Computed values

DFT (r2SCAN) gives KPd2Hg3 [Cmcm] a formation energy of -0.28 eV/atom. r2SCAN+rVV10 predicts that tetragonal La4Sn2O [I4/mmm] has a formation energy of -1.51 eV/atom. DFT (r2SCAN) predicts that Y3Ir7B2 [R-3m] has a formation energy of -0.80 eV/atom. DFT-PBEsol predicts that hexagonal LaPd6Sn4 [P-6m2] has a formation energy of -0.68 eV/atom. r2SCAN+rVV10 gives stannite-type Cu2ZnSnS4 a formation energy of -0.57 eV/atom. As measured, Cu2ZnSnS4 (I-4) has a formation enthalpy of -467.6 kJ/mol. r2SCAN+rVV10 predicts that orthorhombic LiSi2N3 [Cmc21] has a formation energy of -1.37 eV/atom. DFT (r2SCAN) gives monoclinic Rb2CN2 [C2/m] a formation energy of -0.56 eV/atom. DFT (r2SCAN) predicts that orthorhombic La3Cu4Sn4 [Immm] has a formation energy of -0.58 eV/atom. DFT (r2SCAN) predicts that monoclinic Ag13Zn2 [C2/m] has a formation energy of -0.01 eV/atom. DFT (r2SCAN) predicts that tetragonal Pd5AuTe [P4/mmm] has a formation energy of -0.20 eV/atom. DFT (r2SCAN) gives monoclinic Nb6C5 [C2/m] a formation energy of -0.65 eV/atom. DFT (r2SCAN) gives triclinic Sr32ScV7N32 [P1] a formation energy of -1.10 eV/atom.